First-principles data

When Cs2Rb2Li2BiSb [#6] is calculated with PBEsol (remark: doubtful), the mean electronic relative permittivity is 7.032 and the long-wavelength refractive index (mean over directions) is 2.652.
We ran r2SCAN on Cu3ScAl2O6 [C2/m] and found that its shear modulus (Hill average) is 72.18 GPa, its Young's modulus (Hill average) is 190.2 GPa, its highest zone-centre vibration of the computed cell is 752.5 cm⁻¹, its energy of mixing from CuAlO2 and CuScO2 in the R-3m structure is 36.85 meV/atom, its Poisson's ratio (Hill average) is 0.317 and its longitudinal speed of sound in a polycrystal is 7.395 km/s.
We ran LDA on HgZnSe2 [#115] (at 3 GPa) and found that its volume is 24 Å³/atom.
When ZnSiN2 [R-3m] (+1% uniaxial strain along [11-20]) is calculated with r2SCAN, the theoretical band gap is 2.8 eV.
We ran PET-MAD-S 1.6 (machine-learned potential) on In4Al2NSbAs4 [Pm] (+0.5% uniaxial strain along [100]) and found that its lowest optical phonon at the zone centre (negative if imaginary) is 32.98 cm⁻¹.
We ran PET-MAD-S 1.6 (machine-learned potential) on TaTi2Mo3 [#123] (remark: without LO-TO splitting) and found that its highest zone-center phonon frequency is 268 cm-1.
We ran B3LYP+SOC on BeGaAlSe4 [#82] (-1.6% biaxial strain in the (001) plane) and found that its lowest optical phonon at the zone centre (negative if imaginary) is 98.63 cm⁻¹.
When AuPt3 [#139] is calculated with PBEsol, the density of states within about 0.2 eV of the Fermi level is 1.406 states/eV per atom, the mean Fermi velocity is 3.194 10⁵ m/s, the Drude plasma energy (mean over directions) is 5.941 eV, the Drude plasma energy (in the basal plane) is 6.079 eV, the Drude plasma energy (along c) is 5.657 eV and the resistivity times mean free path, ρλ (mean over directions) is 6.429 10⁻¹⁶ Ω m².
When RbK2AgO2 [#139] is calculated with HSE06, the formation energy is -0.9 eV/atom.
When LaGd2In [P4/mmm] is calculated with HSE06 (remark: not the ground state), the net magnetic moment is 3.7 μB/atom.
When BSi2P [I-42d] (+2.4% uniaxial strain along [100]) is calculated with LDA, the energy relative to the unstrained cell is 5.058 meV/atom and the uniaxial stress, positive in tension is 4.633 GPa.
We ran HSEsol on Cs2RbZn3H9 [#166] and found that its theoretical band gap is 0.6 eV.
When Al4SiGe3O14 [R-3m] is calculated with r²SCAN+D3(BJ), the volume is 9 Å³/atom.
We ran r2SCAN on A15 Nb3Rh (+1% uniaxial strain along [110], other dimensions held) and found that its lowest optical phonon at the zone centre (negative if imaginary) is 106.5 cm⁻¹.
We ran PBEsol on Cs4AuAgAs2 [#12] and found that its formation energy is -0.4 eV/atom.
Experimentally, GaNbO4 (C2) has a volume of 12.59 Å³/atom (diffraction). We ran r2SCAN on wolframite-type gallium orthoniobate and found that its volume is 11 Å³/atom.
When YHfZn4 [#123] (on the lattice of YHfCu4) is calculated with PBEsol, the density of states within about 0.2 eV of the Fermi level is 0.759 states/eV per atom, the Drude plasma energy (mean over directions) is 4.412 eV, the Drude plasma energy (in the basal plane) is 3.949 eV, the Drude plasma energy (along c) is 5.216 eV, the resistivity times mean free path, ρλ (mean over directions) is 11.08 10⁻¹⁶ Ω m² and the resistivity times mean free path, ρλ (in the basal plane) is 13.09 10⁻¹⁶ Ω m².
When ScHfIr2 [I4/mmm] is calculated with RPA@r²SCAN, the formation energy is -1.0 eV/atom.
We ran RPA@PBEsol on CrAu3 [#221] (remark: doubtful: it includes the strain energy of another functional's geometry) and found that its formation energy is 0.0 eV/atom.
We ran r²SCAN50 on Li2InAlS4 [I-42m] and found that its volume is 21 Å³/atom.
We ran LDA on In2GaP3 [#156] and found that its theoretical band gap is 0.5 eV.
We ran BLYP on Sc3Ni2Cd [#123] and found that its density of states within about 0.2 eV of the Fermi level is 0.763 states/eV per atom.
We ran rVV10 on CH5NO2 [#7] (at 3 GPa) (remark: without LO-TO splitting) and found that its highest zone-center phonon frequency is 3186 cm-1.
When BaPtGa3 [I4mm] is calculated with r2SCAN, the density of states within about 0.2 eV of the Fermi level is 0.449 states/eV per atom.
We ran LDA (VWN) on SrCaAg2Cu2Si4 [#21] and found that its density of states within about 0.4 eV of the Fermi level is 0.325 states/eV per atom.
When LiLa2NbO6 [#14] is calculated with WC, the theoretical smallest direct gap is 3.489 eV.
We ran HSE06 on CaReF6 [#148] (+1% biaxial strain in the (11-20) plane) and found that its lowest optical phonon at the zone centre (negative if imaginary) is 19.21 cm⁻¹.
Experiment gives GeO2 (P42/mnm) an electronic permittivity of 4.4 (along c). Experiment gives GeO2 (hexagonal, P3121) a size of the birefringence of 0.04. Experiment gives GeO2 (quartz, P3121) a refractive index of 1.735. When GeO2 [I41/amd] is calculated with r2SCAN, the lowest optical phonon at the zone centre (negative if imaginary) is 203.7 cm⁻¹, the mean electronic relative permittivity is 3.711, the long-wavelength refractive index (mean over directions) is 1.927 and the birefringence (extraordinary less ordinary index) is 0.021.
When NbVO5 [#40] (+2.4% biaxial strain in the (001) plane) is calculated with r2SCAN, the volume is 20 Å³/atom.
When Ca4N2ClI [#187] (-3% uniaxial strain along [11-20], other dimensions held) is calculated with HSE06 (remark: without LO-TO splitting), the highest zone-center phonon frequency is 517 cm-1.
We ran HSE06 on Cu2CaCl4 [#111] and found that its theoretical band gap is 3.4 eV.
When CaRu2BGe2 [#123] is calculated with vdW-DF-C09, the density of states within about 0.2 eV of the Fermi level is 0.358 states/eV per atom.